First-principles data

B1 lithium fluoride, uniaxial [001] strain of +0.5%
functional: GGA-PBE
average volume per atom: 8.4 Å^3/atom
experiment: unstrained LiF (Fm-3m): volume 8.17 Å³/atom (diffraction)

trigonal BGa2InN4 (space group P3m1, trigonal)
functional: GFN1-xTB (tight binding)
average volume per atom: 12.0 Å^3/atom

Co2NiAl3 (space group P-3m1)
functional: GGA-PBE
average volume per atom: 11.8 Å^3/atom

trigonal AlGa2N3 (space group P3m1, trigonal), uniaxial [11-20] strain of -1.2%
functional: PET-MAD-S 1.6+D3(BJ) (machine-learned potential)
average volume per atom: 10.9 Å^3/atom

rhombohedral GaInSSe (space group R3m, rhombohedral), (0001) plane strained biaxially by -0.8%
functional: MACE-MPA-0+D3(BJ) (machine-learned potential)
average volume per atom: 25.8 Å^3/atom

tetragonal GeN4Si2Sn (space group I-4, tetragonal), pressurized to 8 GPa
functional: CHGNet 0.3.0 (machine-learned potential)
remark: doubtful: it relaxed to a cell whose proportions differ from the given one's by over 8%
average volume per atom: 11.8 Å^3/atom

antiperovskite AlCSc3
functional: GGA-PBEsol
average volume per atom: 17.8 Å^3/atom

orthorhombic Ge3Si2Sn (space group Imm2, orthorhombic), uniaxial [010] strain of -1%
functional: GGA-PBEsol
average volume per atom: 23.4 Å^3/atom